First-principles data

BaMg2S3 (P-3m1) was studied in vdW-DF-cx (remark: doubtful: it includes the strain energy of another functional's geometry), where its ΔE_f equals -1.80 eV/atom.
Within PET-OMat-S+D3(BJ) (machine-learned potential), CdK2Cl2Br2 (No. 139) is found to have a ΔE_f of -1.73 eV/atom.
Sr3Mg3N2Sb2 (Fmmm) was studied in r²SCAN, where its ΔE_f equals -0.87 eV/atom.
CdZn3O4 (P-4m2) was studied in optB86b-vdW, where its ΔE_f equals -1.45 eV/atom.
Within r²SCAN, RuIrGe2 (P4/mmm) is found to have a ΔE_f of -0.04 eV/atom.
C40 vanadium disilicide was studied in SevenNet-l3i5 (machine-learned potential), where its ΔE_f equals -0.50 eV/atom. As measured, it has a formation enthalpy of -112.4 kJ/mol (powder, high-temperature calorimetry).
Within PET-OMAD-S (machine-learned potential), CdZn3Sr2Ge2Si2 (No. 5) is found to have a ΔE_f of -0.35 eV/atom.
the strontium aluminum hydride SrAl2H2 (No. 164) was studied in GGA-PBEsol, where its ΔE_f equals -0.33 eV/atom.
Within MACE-MPA-0 (machine-learned potential), BaCe2Se3 (P-3m1) is found to have a ΔE_f of -1.85 eV/atom.
Within BEEF-vdW, Ti5Pd (Cmmm) is found to have a ΔE_f of -0.16 eV/atom.
Within HSE, the Ba-Pt-Zn compound Ba2Pt2Zn (No. 71) (remark: doubtful: it includes the strain energy of another functional's geometry) is found to have a ΔE_f of -0.74 eV/atom.
Within SevenNet-l3i5+D3(BJ) (machine-learned potential), AgZn2AlS4 (I-42m) is found to have a ΔE_f of -0.84 eV/atom.